Benchmark for cinnabar (HgS) (P3121)

Volume
- calculated, BLYP: 26.7 Å³/atom
- calculated, HSEsol: 23.88 Å³/atom
- calculated, HSE06+D3: 23.04 Å³/atom
- calculated, PET-MAD-S 1.6 (machine-learned potential): 25 Å³/atom
- calculated, PBEsol: 22.94 Å³/atom
- calculated, r2SCAN+rVV10: 23.82 Å³/atom
- calculated, r2SCAN+D4: 24.38 Å³/atom
- measured: 23.55 Å³/atom (diffraction)

Electronic dielectric constant
- calculated, r²SCAN: 7.65
- measured: 6.9 (in the basal plane, optical measurement below the gap)
- measured: 7.9 (α, along c)

Formation energy
- calculated, r2SCAN+D4: -0.247 eV/atom
- calculated, HSEsol: -0.247 eV/atom
- calculated, HSE06+D3: -0.251 eV/atom
- calculated, r2SCAN+rVV10: -0.242 eV/atom
- measured: -13.9 kcal/mol, or -0.301 eV/atom (formation enthalpy, cinnabar, red form)
- measured: -58.2 kJ/mol, or -0.302 eV/atom (formation enthalpy, 298 K, red form)

Static dielectric constant
- calculated, r2SCAN+rVV10: 16.9
- measured: 20 (cinnabar, at 1 MHz)

Bulk modulus
- calculated, r2SCAN+rVV10: 25 GPa
- measured: 19.4 GPa (cinnabar, powder, compressibility data)

Density
- calculated, r2SCAN+rVV10: 8.11 g/cm³
- calculated, PBEsol: 8.42 g/cm³
- calculated, r2SCAN+D4: 7.92 g/cm³
- calculated, HSE06+D3: 8.38 g/cm³
- calculated, HSEsol: 8.09 g/cm³
- measured: 8.09 g/cm³ (vermilion)
- measured: 8.1 g/cm³ (trigonal, red, 293 K)